Computed values

* GaAl2N3 (space group P-3m1), (11-20) surface, 8.7 Å film: HSE06@PBE calculated minimum direct energy gap 1.709 eV; vs experimental value: GaAl2N3 (alloy, P63mc): band gap = 4.87 eV (film, optical transmittance and reflectance)